Computed values

| Crystal | Space group | System | measured | Functional | Remark | Result |
|---|---|---|---|---|---|---|
| cubic LiBeSb | F-43m, cubic | - | LiBeSb (P63mc): volume 16.78 Å³/atom (diffraction) | PET-MAD-S 1.6 (machine-learned potential) | - | volume 18.1 Å³ per atom |
| tetragonal Ag2ZnPbTe4 | I-42m, tetragonal | - | - | HSE06 | - | energy of formation -0.25 eV per atom |
| CsAuC2 | P4/mmm | - | - | HSE06 | - | theoretical band gap 2.91 eV |
| hexagonal Zr2N2Te | P63/mmc, hexagonal | -1% biaxial strain in the (0001) plane | - | LDA | - | density of states within about 0.2 eV of the Fermi level 0.122 states/eV per atom |
| orthorhombic InAlAsSb | Pmm2, orthorhombic | -3.6% biaxial strain in the (100) plane | - | PBEsol | - | volume 27.1 Å³ per atom |
| monoclinic KRbTiF4Cl2 | Cm, monoclinic | - | - | PBEsol | doubtful | mean electron mass 9.12 electron masses |
| tetragonal MgAg2Cu | I4/mmm, tetragonal | -2.4% biaxial strain in the (110) plane | - | r²SCAN | without LO-TO splitting | top optical phonon 274 cm⁻¹ |
| KAgZnS2 | P2/c | - | - | r²SCAN | - | energy of formation -0.88 eV per atom |
| Ba3SSe2 | C2/c | - | - | r²SCAN | without LO-TO splitting | top optical phonon 185 cm⁻¹ |
| cubic HfPdCuIn | F-43m, cubic | - | - | LDA | - | lowest optical phonon at the zone centre (negative if imaginary) 117.7 cm⁻¹ |
| rhombohedral zirconium disulfide | R-3m, rhombohedral | at 1.5 GPa | - | r2SCAN+D3(BJ) | - | volume 22.3 Å³ per atom |
| rhombohedral Ga4BAs5 | R3m, rhombohedral | - | - | MACE-MPA-0 (machine-learned potential) | - | bulk modulus 71 GPa |
| cubic NbCo2Zn | Fm-3m, cubic | - | - | N12 | - | volume 12.5 Å³ per atom |
| orthorhombic Ca6PtAg | Amm2, orthorhombic | - | - | r²SCAN | - | volume 32.4 Å³ per atom |
| Re2CoSn3 | Cmmm | on the lattice of Mn2CoSn3 | - | HSE06 | doubtful: the cells may be in different spin or electronic states, so their differences needn't come from the stated change | density of states within about 0.2 eV of the Fermi level 0.418 states/eV per atom |
| HfFeNiSi2 | I-4m2 | - | - | optPBE-vdW | - | bulk modulus 179 GPa |